{"compound": "ordered CdS0.6Te0.4", "space_group": "Imm2", "method": "PET-OMat-S (machine-learned potential)", "volume [Å³ per atom]": 29.8}
{"compound": "Au3Ga", "space_group": "Immm", "method": "PBEsol", "volume [Å³ per atom]": 17.0}
{"compound": "C2H6N10O2", "space_group": "P-1", "measured": "volume = 8.73 Å³/atom (153 K, diffraction)", "method": "SevenNet-0+D3(BJ) (machine-learned potential)", "remark": "doubtful: it relaxed to a cell whose proportions differ from the given one's by over 8%", "volume [Å³ per atom]": 9.5}
{"compound": "Sc2Zn2O5", "space_group": "P-3m1", "method": "LDA", "volume [Å³ per atom]": 10.8}
{"compound": "GaSe", "space_group": "P63/mmc", "measured": "GaSe (P-6m2): volume = 24.14 Å³/atom (diffraction)", "method": "r2SCAN+D3(BJ)", "volume [Å³ per atom]": 24.2}
{"compound": "Ca4Ir2NiPtN4", "space_group": "Fmmm", "method": "PET-OMat-S (machine-learned potential)", "volume [Å³ per atom]": 16.5}
{"compound": "Mg2ZrTiO6", "space_group": "R3", "system": "-2.4% biaxial strain in the (11-20) plane", "method": "CHGNet 0.3.0 (machine-learned potential)", "volume [Å³ per atom]": 10.9}
{"compound": "NbWGe2Si2", "space_group": "C2/m", "system": "ε_biax = -1.6% in the (001) plane", "method": "r²SCAN", "volume [Å³ per atom]": 14.5}
{"compound": "ZrMo2SnS8", "space_group": "P2/m", "system": "under 4 GPa", "method": "r2SCAN+rVV10", "volume [Å³ per atom]": 18.8}
{"compound": "ordered Cd0.4Hg0.2Zn0.4Se", "space_group": "R3m", "method": "SevenNet-l3i5 (machine-learned potential)", "volume [Å³ per atom]": 27.5}
{"compound": "Nb5VCoAu", "space_group": "Pmm2", "method": "PET-OMat-S (machine-learned potential)", "volume [Å³ per atom]": 16.7}
{"compound": "KMgBiI6", "space_group": "P312", "method": "PBEsol", "volume [Å³ per atom]": 43.0}